Computed values

Crystal & Space group & System & observed & Theory & Remark & Result \\
\hline
Be2Re & P63/mmc, #194 & (10-10)-oriented surface, 7.5-Å-thick slab & - & hybrid DFT (HSE06) & doubtful: it includes the strain energy of another functional's geometry & surface energy 4.00 J/m² \\
SrMgPdAg & R3m, #160 & - & - & r2SCAN-L & doubtful: it includes the strain energy of another functional's geometry & formation energy -0.43 eV per atom \\
KCa2BiO5 & Immm, #71 & - & - & r2SCAN+D4 & doubtful & hole mass (harmonic mean over directions) 2.233 m_e \\
Sc6Ir5Pt & Cmmm, #65 & (0 1 0)-oriented surface, 13.3-Å-thick slab & - & DFT (r2SCAN) & - & surface energy 2.08 J/m² \\
chalcopyrite AgAlSe2 & I-42d & Pb substituting for Al, 1 in 10 & undoped AgAlSe2 (I-42d): band gap 2.55 eV & DD-r2SCANH & - & computed widest gap near the Fermi level 1.154 eV; net spin moment of the cell 1 μB; largest spin moment on one atom 0.127 μB \\
LaPd4P2 & P42/mnm, #136 & - & - & OFR2 & - & density of states within about 0.4 eV of the Fermi level 0.614 states/eV per atom \\
BaRu2As2 & - & (101) thin film, thickness ≈ 8 Å, indices referred to the ordered cell, Sb substituted for the outermost As & - & WC & - & work function 4.41 eV \\
Sn2Si5C6Ge & P1, #1 & - & - & DFT (LDA) & - & density of states within about 0.4 eV of the Fermi level 0.090 states/eV per atom \\
4H-zinc sulphide & - & Ni dopant on a Zn site (site 2 of 2), sublattice concentration 1/16 & - & DFT (PBEsol) & - & net spin moment of the cell 2 μB; largest spin moment on one atom 1.178 μB \\
MgSnSi2O6 & C2/c, #15 & (0 0 1)-oriented surface, 10.3-Å-thick slab & - & DFT (r2SCAN) & - & electron affinity 2.70 eV \\
SnSiGe2 & Pmm2 & Pb substituting for Sn (site 3 of 3), 25% Pb & - & HISS & - & computed widest gap near the Fermi level 0.514 eV; computed gap between filled and empty levels 0.514 eV \\
τ4-FeAl3Si2 & Pbcn, #60 & Sb dopant on a Si site, sublattice concentration 1/8 & - & DFT (LDA) & - & substitution energy 0.91 eV \\